## Li2TlI3 (space group P-4m2), under 4 GPa
r²SCAN results
unit-cell edge length a: 4.132 angstrom
unit-cell parameter c: 10.38 angstrom
ρ: 5.612 g/cc
average nearest-neighbor distance: 2.769 angstrom

## VGaF6 (space group R-3), (0001) biaxial strain, ε = +0.75%
HSE results
unit-cell edge length a: 5.216 angstrom
unit-cell parameter c: 13.19 angstrom
ρ: 3.761 g/cc
average nearest-neighbor distance: 1.898 angstrom
shortest F nearest-neighbour distance: 1.892 angstrom
longest F bond length in the first coordination shell: 1.939 angstrom

## ordered W0.8Mo0.2C (space group P-6m2)
r²SCAN results
unit-cell edge length a: 2.912 angstrom
unit-cell parameter c: 14.16 angstrom
ρ: 14.23 g/cc
average nearest-neighbor distance: 2.197 angstrom

## PbSnSSe (space group R-3m)
r²SCAN results
unit-cell edge length a: 4.240 angstrom
unit-cell parameter c: 41.55 angstrom
ρ: 6.730 g/cc
average nearest-neighbor distance: 2.973 angstrom
shortest Sn nearest-neighbour distance: 2.928 angstrom
longest Sn bond length in the first coordination shell: 3.004 angstrom

## scheelite-type ZrSiO4, (001) biaxial strain, ε = +2.4%
HSE results
unit-cell edge length a: 4.842 angstrom
unit-cell parameter c: 10.27 angstrom
ρ: 5.058 g/cc
average nearest-neighbor distance: 1.751 angstrom
shortest Si nearest-neighbour distance: 1.662 angstrom
longest Si bond length in the first coordination shell: 1.662 angstrom
lab value: unstrained ZrSiO4 (scheelite type, I41/a): density 5.19 g/cm³; unstrained ZrSiO4 (scheelite, I41/a): a = 4.712 Å

## SrCaNBr (space group R3m)
r²SCAN results
unit-cell edge length a: 3.820 angstrom
unit-cell parameter c: 21.34 angstrom
ρ: 4.095 g/cc
average nearest-neighbor distance: 2.678 angstrom

## TaRh2B4 (space group Immm), under uniaxial strain of -0.75% in the [001] direction
r²SCAN results
unit-cell edge length a: 3.138 angstrom
lattice constant b: 3.283 angstrom
unit-cell parameter c: 12.82 angstrom
ρ: 10.82 g/cc
average nearest-neighbor distance: 2.013 angstrom
shortest B nearest-neighbour distance: 1.801 angstrom

## TiAl4 (space group R-3m)
r²SCAN results
unit-cell edge length a: 2.911 angstrom
unit-cell parameter c: 33.42 angstrom
ρ: 3.165 g/cc
average nearest-neighbor distance: 2.777 angstrom

## MgGePAs (space group I212121)
r²SCAN results
unit-cell edge length a: 5.819 angstrom
lattice constant b: 5.899 angstrom
unit-cell parameter c: 10.86 angstrom
ρ: 3.613 g/cc
average nearest-neighbor distance: 2.418 angstrom
mean Ge–neighbor distance (4 nearest neighbors): 2.385 angstrom

## Cu2SnSSe2 (space group Cmc21)
r²SCAN results
unit-cell edge length a: 11.88 angstrom
lattice constant b: 6.839 angstrom
unit-cell parameter c: 6.547 angstrom
ρ: 5.442 g/cc
average nearest-neighbor distance: 2.362 angstrom
mean Se–neighbor distance (4 nearest neighbors): 2.452 angstrom

## α-GeSe (space group Pnma), (001) biaxial strain, ε = -1%
r2SCAN+rVV10 results
unit-cell edge length a: 10.86 angstrom
lattice constant b: 3.762 angstrom
unit-cell parameter c: 4.597 angstrom
ρ: 5.362 g/cc
average nearest-neighbor distance: 2.551 angstrom
shortest Se nearest-neighbour distance: 2.551 angstrom
lab value: GeSe (orthorhombic layered, Pnma): a = 4.44, b = 3.86, c = 10.81 Å (on the paper's own axes); unstrained GeSe (orthorhombic, Pnma): density 5.52 g/cm³

## VSnS2Se2 (space group P-3m1), (0001) biaxial strain, ε = +1%
rVV10 results
unit-cell edge length a: 3.655 angstrom
unit-cell parameter c: 11.75 angstrom
ρ: 4.785 g/cc
average nearest-neighbor distance: 2.587 angstrom
shortest S nearest-neighbour distance: 2.602 angstrom
longest S bond length in the first coordination shell: 2.602 angstrom

## GeIBr2 (space group C2/m), at 6 GPa
HSE06+D3 results
unit-cell edge length a: 6.419 angstrom
lattice constant b: 10.73 angstrom
unit-cell parameter c: 7.060 angstrom
ρ: 5.218 g/cc
average nearest-neighbor distance: 2.317 angstrom
shortest I nearest-neighbour distance: 2.455 angstrom

## ordered AlP0.8As0.2 (space group I-4), under 1.5 GPa
r²SCAN results
unit-cell edge length a: 8.667 angstrom
unit-cell parameter c: 5.482 angstrom
ρ: 2.692 g/cc
average nearest-neighbor distance: 2.365 angstrom
shortest As nearest-neighbour distance: 2.430 angstrom
longest As bond length in the first coordination shell: 2.430 angstrom

## Sr2Al2Si2PN5 (space group P1)
r²SCAN results
unit-cell edge length a: 5.456 angstrom
lattice constant b: 5.678 angstrom
unit-cell parameter c: 6.018 angstrom
ρ: 3.881 g/cc
average nearest-neighbor distance: 1.939 angstrom

## RbBrF6 (space group R-3m)
HSE results
unit-cell edge length a: 7.900 angstrom
unit-cell parameter c: 7.802 angstrom
ρ: 3.300 g/cc
average nearest-neighbor distance: 2.011 angstrom
shortest F nearest-neighbour distance: 1.860 angstrom
longest F bond length in the first coordination shell: 1.860 angstrom